First-principles data

According to DFT-PBE, Sr₂HfSnO₆ in Fm3̄m (P = 2 GPa) has a min. optical phonon freq. at Γ (imag. as negative) of -164.9 cm⁻¹. At the PET-OMat-S (machine-learned potential) level, InGaAlP₃ in Pmm2 (remark: without LO-TO splitting) shows a highest-frequency Γ mode without LO–TO splitting of 439 cm⁻¹. At the DFT (r2SCAN) level, TaNbBi2 in Imm2 shows a Voigt–Reuss–Hill shear modulus of 47.86 GPa, a Young's modulus E in the Hill approximation of 126.7 GPa, a Voigt-Reuss-Hill Poisson ratio ν_VRH of 0.324, a longitudinal sound velocity v_l (polycrystalline) of 3.837 km/s, a shear sound speed (polycrystalline) of 1.959 km/s and a Debye temperature (elastic) of 229.7 K. At the DFT (LDA) level, W₂Mo₂Se₇Te in Cm (under biaxial strain of +0.75% in the (100) plane) shows a calculated E_gap of 0.82 eV. According to optB88-vdW, V₂TaNbS₈ in C2/m has a calculated E_gap of 0.00 eV. According to DFT (LDA), Cd₂MnSeTe₂ in Imm2 (-3% (001) biaxial strain, out-of-plane dimension fixed) has a largest local spin magnetic moment μ_spin of 4.622 Bohr magnetons. At the MACE-MPA-0 (machine-learned potential) level, ordered Si₀.₅Ge₀.₁₂₅Sn₀.₃₇₅ in P2 shows a V/N of 25.9 Å³ per atom. According to hybrid DFT (HSE06), Ga3PAs2 in P3m1 has a calculated direct gap E_g,dir of 1.425 eV. According to DFT (r2SCAN), InGa₂Al₃N₆ in Cm (uniaxial [001] strain of +1%) has an a-axis length of 16.66 Å, a b of 3.185 Å, a c lattice constant of 5.245 Å, a calculated density of 5.004 g/cm^3, a mean nearest-neighbour distance of 1.916 Å and a minimum first-shell distance around N of 1.854 Å. At the MACE-MPA-0 (machine-learned potential) level, BaLaZn₂Ge₂ in P6̄m2 shows a min. optical phonon freq. at Γ (imag. as negative) of 63.87 cm⁻¹. At the SevenNet-0 (machine-learned potential) level, ordered PbSe₀.₅Te₀.₅ in R3̄m (keeping the Sn₂SeTe lattice) shows a Voigt–Reuss–Hill shear modulus of 20.55 GPa, a Young's modulus E in the Hill approximation of 54.91 GPa, an elastic constant C11 of 83.14 GPa, an elastic constant C12 of 33.87 GPa, an elastic constant C13 of 50.12 GPa and an elastic constant C33 of 66.99 GPa. At the DFT-PBE level, Cu₂SnP₂Cl₂ in Fmm2 shows a V/N of 22.8 Å³ per atom. At the PBE+U level, NiZr₂O₅ in Cmcm shows an a-axis length of 4.036 Å, a b of 10.34 Å and a c lattice constant of 10.47 Å. At the PBE+D3(BJ) level, Hf₃S₄Se₂ in P3̄m1 (P3̄m1 ordered phase, 33% dissimilar pairs) shows a V/N of 22.4 Å³ per atom. At the DFT-PBEsol level, YSc₄InN₆ in C2/m shows a directionally averaged hole effective mass (harmonic mean) of 0.464 m_e. According to hybrid DFT (HSE06), WCrS₂Se₂ in P3m1 (under biaxial strain of -1% in the (0001) plane) has a calculated E_gap of 0.70 eV. At the DFT-PBEsol level, YNbO₄ in P2₁/c (under biaxial strain of +1.2% in the (001) plane) shows a V/N of 13.1 Å³ per atom. In experiments on unstrained YNbO4 (C2/c), the volume is 12.22 Å³/atom (diffraction). According to LDA (VWN), 2H-WS2 in P63/mmc (at 0.5 GPa) has a calculated E_gap of 0.87 eV. Measurements on WS2 (2H, P63/mmc) at ambient pressure find a band gap of 1.4 eV (bulk, indirect). At the PW91 level, a sheet of CaMg2Cl6 shows a conduction band minimum below the vacuum level of 2.67 eV. At the PET-MAD-S 1.6 (machine-learned potential) level, ordered W₀.₂₅Mo₀.₇₅ in Pmma (uniaxially strained by +3.6% along [001], zero transverse strain) shows a strain energy per atom of 21.17 meV per atom and an axial stress under uniaxial loading (tensile positive) of 11.66 GPa. According to LAK, Hf₃Zr₂C₄N in R3m has an electronic DOS in a window of about ±0.2 eV centered on the Fermi energy of 0.138 states/eV per atom. At the PW91 level, SrCl₂ in P4₂/mnm shows a calculated direct gap E_g,dir of 5.280 eV. In the lab, SrCl2 (Fm-3m) shows a band gap of 7.5 eV. According to MACE-MPA-0 (machine-learned potential), Pd₂Ni₂GeSi₃ in Pm has a bulk modulus B of 150 GPa. According to BLYP, SrCaHf2O6 in I-42m has an electron effective mass m* of 0.83 m_e.